Within MACE-MPA-0 (machine-learned potential), rhombohedral Na$_{2}$Sc$_{2}$TiSn$_{3}$O$_{12}$ (space group R3) is found to have a bulk modulus of 139 GPa.

tetragonal zircon bismuth vanadium tetraoxide (space group I4$_{1}$/amd) was studied in DFT (PBEsol), where its volume equals 14 Å³/atom. As measured, BiVO4 (I41/amd) has a volume of 14.63 Å³/atom (diffraction).

A neutral Br-site vacancy in trigonal Ca$_{2}$H$_{3}$Br (space group P$\bar{3}$m1) (54-atom cell, from the pure elements) was studied in hybrid DFT (HSE06), where its formation energy equals 4.2 eV.

Within r2SCAN+D3(BJ)-ATM, the (010) surface of Sr2SiO4 (space group Fddd) (12.7 Å film) is found to have an electron affinity of 2.0 eV.

Li2CdSiTe4 (space group I-42m) was studied in DFT (r2SCAN), where its shear modulus (Hill average) equals 12.49 GPa, its Young's modulus (Hill average) equals 32.84 GPa, its elastic constant C11 equals 44.12 GPa, its elastic constant C12 equals 28.37 GPa, its elastic constant C13 equals 21.87 GPa and its elastic constant C33 equals 36.44 GPa.

Within PET-OMat-S (machine-learned potential), tetragonal Fe$_{2}$NiAs (space group I$\bar{4}$) is found to have a volume of 12 Å³/atom.

A neutral Na interstitial in Cs2NaFeBr6 (space group I4/mmm) (30-atom cell, from the pure elements) was studied in hybrid DFT (HSE06) (remark: not the ground state; doubtful: it includes the strain energy of another functional's geometry), where its formation energy equals -1.7 eV.

Within DFT (r2SCAN), H replacing O (site 2 of 4) in triclinic cupric selenate (space group P$\bar{1}$) (1 in 24) (remark: doubtful: a label or description may not fit the structure that was computed) is found to have a mean distance from the doped site to its nearest neighbour of 1.505 Å.

Vanadium replacing Si in monoclinic Cu$_{2}$HgSiS$_{2}$Se$_{2}$ (space group C2) (1 in 4) was studied in DFT (r2SCAN), where its calculated gap between filled and empty levels equals 0.048 eV.

Within r2SCAN+SOC, Hg replacing Cd in orthorhombic Cd$_{2}$GeAs$_{4}$ (space group Pnma) (1 in 8) is found to have a substitution energy of 0.5 eV.

A neutral Pd-on-Ru antisite defect in tetragonal RuPt$_{4}$Pd$_{3}$ (space group I4/mmm) (32-atom cell) was studied in DFT (r2SCAN), where its density of states within about 0.4 eV of the Fermi level equals 1.411 states/eV per atom.

the monoclinic SnTaNbO$_{6}$(010) surface (space group Cm) (7.7 Å film) was studied in mBEEF, where its calculated smallest direct gap equals 3.028 eV.